First-principles data

Compound; Symmetry; Functional; Calculated band gap [eV]; experiment
tetragonal CaMnBi2 intermetallic; P4/nmm, tetragonal; HSE06; 0.00; band gap = 0 eV (a metal, no gap)
cubic Rb2LiScF6 (rubidium lithium scandium fluoride); Fm-3m, cubic; HSE06; 9.40; -
K2PdF4; P4/mmm; evGW0; 5.86; -
orthorhombic CeFeO3 (cerium iron oxide); Pnma, orthorhombic; HSE06; 2.18; -
rhombohedral LaAlF6 (lanthanum aluminum fluoride); R-3m, rhombohedral; HSE06; 8.62; -
orthorhombic potassium hydrogen sulfate (KHSO4); P212121, orthorhombic; GW (G0W0@r2SCAN); 9.45; -
ScZrF6; R-3m; r²SCAN; 0.39; -
monoclinic Cs2FeH5 (cesium iron hydride); C2/m, monoclinic; HSE06; 2.53; -
trigonal RbBe2F5 (rubidium beryllium fluoride); P321, trigonal; HSE06; 9.49; -
rhombohedral CaSnN2 (calcium tin nitride); R-3m, rhombohedral; r2SCANh; 2.89; band gap = 2.3 eV (UV-vis diffuse reflectance)
rhombohedral Zn3Ir4Te9 (zinc iridium telluride); R3, rhombohedral; r²SCAN; 0.40; -
hexagonal CsLiS (cesium lithium sulfide); P63/mmc, hexagonal; r2SCANh; 3.33; -
rhombohedral bismuth magnesium titanate (Bi2MgTiO6); R3, rhombohedral; an optimally tuned hybrid with spin-orbit coupling; 3.89; -
Ca2AgFeO6; P21/c; r2SCAN+U; 0.26; -
orthorhombic lithium calcium germanate (Li2CaGeO4); Pmn21, orthorhombic; HSE06; 6.00; -
rhombohedral NiRhO3 (nickel rhodium oxide); R-3, rhombohedral; r2SCAN+U; 0.00; -